Computed values

Q: What does LAK give for Sn3S5Te (P31m)?
A: The calculated Eg is 1.53 eV.

Q: What does rVV10 give for orthorhombic C13H6F3I2N (P2_12_12_1) (pressurized to 2 GPa)?
A: The volume is 12.1 Å3/atom.
In experiments on C13H6F3I2N (P212121) at ambient pressure, the volume is 13.91 Å³/atom (120 K, diffraction).

Task: estimate the rev-vdW-DF2 result for monoclinic C6N4 (P2_1/c) ((010) biaxial strain, ε = +1.6%).
Answer: calculated Eg 2.04 eV

Q: What does HSE12s give for orthorhombic NiTe2 (Cmcm) (remark: doubtful: it includes the strain energy of another functional's geometry)?
A: The ΔE relative to R-3m is 29.19 meV per atom.

Q: What does HSE06 give for tetragonal LuCuSb2 (P4/nmm)?
A: The D(E) averaged from about 0.2 eV below to about 0.2 eV above EF is 0.273 states/eV per atom.

Q: What does PBEsol give for MnZn4Sn (R3m)?
A: The mass density is 7.666 g/cc, the mean NN distance is 2.661 Å, the a is 5.167 Å, the lattice parameter c is 12.23 Å and the average distance from the Zn site to its 6 nearest neighbors is 2.555 Å.

Task: estimate the PBEsol+D3(BJ) result for Na2H2Te (C2/c).
Answer: E_form -0.55 eV per atom

Q: What does PET-OMat-S (machine-learned potential) give for orthorhombic GdCoPbSi2 (Aem2) (pressurized to 7.5 GPa)?
A: The volume is 18.0 Å3/atom.

Task: estimate the PBEsol+D3 result for CuZn5O6 (P3m1).
Answer: D(E) averaged from about 0.4 eV below to about 0.4 eV above EF 0.286 states/eV per atom, spin polarization around the Fermi energy -22.57 % and maximum spin magnetic moment on a single atom 0.297 μ_B

Task: estimate the PBEsol+DMFT result for monoclinic LaFeC2 (Cc).
Answer: largest lasting magnetic moment of any d shell in the paramagnetic regime 0.892 μ_B, largest instantaneous d-shell moment m_inst 1.939 μ_B and effective mass enhancement 2.082

Task: estimate the PBEsol+DMFT result for orthorhombic WVSe4 (Cmm2).
Answer: calculated Eg 0.00 eV

Q: What does M11-L give for tetragonal VCu (P4/mmm) (constrained to the VRh lattice)?
A: The D(E) averaged from about 0.2 eV below to about 0.2 eV above EF is 1.330 states/eV per atom and the mean carrier speed at the Fermi energy is 2.728 10⁵ m/s.

Q: What does PBEsol give for hexagonal YPdP (P-6m2)?
A: The lowest zone-center optical phonon frequency (negative if imaginary) is 92.31 1/cm.

Q: What does r²SCAN give for cubic ZrPt7 (Fm-3m) (+1.5% axial strain in the [111] direction)?
A: The D(E) averaged from about 0.2 eV below to about 0.2 eV above EF is 0.958 states/eV per atom, the E_strained − E_unstrained is 2.600 meV per atom and the uniaxial stress (tension positive) is 3.550 GPa.

Q: What does MACE-MPA-0 (machine-learned potential) give for PdCoSi4 (R-3m)?
A: The E_form is -0.33 eV per atom.

Q: What does r²SCAN give for HfZrSi4C6 (Cm) (+2% biaxial strain in the (001) plane, other dimensions held)?
A: The direction-averaged hole mass mh (harmonic mean) is 0.894 m_e and the direction-averaged in-plane stress σip (positive for tension) is 8.541 GPa.

Q: What does LDA give for trigonal Dy2O3 (P-3m1) (constrained to the Pm2O3 lattice)?
A: The D(E) averaged from about 0.2 eV below to about 0.2 eV above EF is 5.550 states/eV per atom, the spin polarization around the Fermi energy is -100 % and the maximum spin magnetic moment on a single atom is 4.859 μ_B.

Task: estimate the HSEsol result for orthorhombic Sr2AuSn (Amm2).
Answer: lowest zone-center optical phonon frequency (negative if imaginary) 44.09 1/cm

Q: What does LDA give for cubic double perovskite Sr2AlNbO6?
A: The effective mass of electrons is 0.85 m_e.

Task: estimate the r²SCAN+rVV10 result for MgIn2S4 (R-3m).
Answer: volume 23.6 Å3/atom
In the lab, MgIn2S4 (Fd-3m) shows a volume of 21.80 Å³/atom (diffraction).

Q: What does HSE06 give for YCo2B2 (Fddd) (on the lattice of YIr2B2)?
A: The calculated Eg is 0.00 eV.

Task: estimate the PET-MAD-S 1.6 (machine-learned potential) result for LaAgAsF (P4/nmm).
Answer: K0 81 GPa

Task: estimate the r²SCAN result for monoclinic In2GaAlO6 (Cm) ((010) biaxial strain, ε = -0.5%).
Answer: E_strained − E_unstrained 0.681 meV per atom and direction-averaged in-plane stress σip (positive for tension) -1.570 GPa

Task: estimate the B3PW91 result for monoclinic HfZrO6 (Pm).
Answer: absorption edge at α = 10 μm⁻¹ 7.765 eV, 589 nm reflectivity 10.22 %, refractive index at a wavelength of 589 nm 1.940, imaginary part of the refractive index at 589 nm 0.000, refractive index at a wavelength of 193 nm 2.265 and imaginary part of the refractive index at 193 nm 0.036